Computed values

At the DFT (PBEsol) level, AlB2-type yttrium diboride (P6/mmm, #191) shows a density of states within about 0.2 eV of the Fermi level of 0.330 states/eV per atom, a mean Fermi velocity of 6.013 10⁵ m/s, a shear modulus (Hill average) of 161.6 GPa, a Young's modulus (Hill average) of 369.8 GPa, an elastic constant C11 of 384.4 GPa and an elastic constant C12 of 46.71 GPa. At the DFT (PBE) level, Pt2Ga3 (P-3m1) shows a density of states within about 0.2 eV of the Fermi level of 0.235 states/eV per atom. At the LDA (VWN) level, rock-salt HfN (Fm-3m) shows a density of states within about 0.2 eV of the Fermi level of 0.300 states/eV per atom, a mean Fermi velocity of 11.06 10⁵ m/s, a Drude plasma energy (mean over directions) of 9.309 eV and a resistivity times mean free path, ρλ (mean over directions) of 6.459 10⁻¹⁶ Ω m². Measurements on HfN (Fm-3m) find a plasma energy of 8.01 eV (film, 295 K, Drude-Lorentz fit to published optical spectra). At the DFT (PBE) level, B2 IrAl (Pm-3m) (remark: doubtful) shows a density of states within about 0.2 eV of the Fermi level of 0.255 states/eV per atom and a mean Fermi velocity of 3.853 10⁵ m/s. According to r2SCAN meta-GGA, TaWCu2 (Fm-3m) has a density of states within about 0.2 eV of the Fermi level of 1.077 states/eV per atom and a mean Fermi velocity of 3.084 10⁵ m/s. At the DFT (PBE) level, KSn (Cmcm, #63) shows a density of states within about 0.2 eV of the Fermi level of 0.468 states/eV per atom. According to DFT (PBE), ZrMo (Pm-3m, #221) (on the lattice of TiMo) has a density of states within about 0.2 eV of the Fermi level of 1.323 states/eV per atom and a mean Fermi velocity of 5.364 10⁵ m/s. At the DFT (PBE) level, D022 titanium trialuminide (I4/mmm, #139) shows a density of states within about 0.2 eV of the Fermi level of 0.446 states/eV per atom and a mean Fermi velocity of 4.600 10⁵ m/s. At the r2SCAN meta-GGA level, CsCl-type MgLa (+2% uniaxial strain along [001], other dimensions held) shows a density of states within about 0.2 eV of the Fermi level of 1.045 states/eV per atom, a mean Fermi velocity of 3.365 10⁵ m/s, a Drude plasma energy (mean over directions) of 3.498 eV, a Drude plasma energy (in the basal plane) of 3.447 eV, a Drude plasma energy (along c) of 3.598 eV and a resistivity times mean free path, ρλ (mean over directions) of 16.14 10⁻¹⁶ Ω m². At the LDA+SOC level, L12 Ni3Sn (Pm-3m) (remark: doubtful: the average over energy may be far from the value at the Fermi level itself, and can even change the other way) shows a density of states within about 0.2 eV of the Fermi level of 0.687 states/eV per atom. At the DFT-LDA level, gamma-TiCu (P4/nmm) (at 3 GPa) shows a density of states within about 0.2 eV of the Fermi level of 0.589 states/eV per atom and a mean Fermi velocity of 3.914 10⁵ m/s. At the DFT (PBEsol) level, TiMoSi (P3m1) shows a density of states within about 0.2 eV of the Fermi level of 0.629 states/eV per atom, a mean Fermi velocity of 3.137 10⁵ m/s, an elastic constant C11 of 192.8 GPa, an elastic constant C12 of 125.6 GPa, an elastic constant C13 of 149.8 GPa and an elastic constant C33 of 226.4 GPa.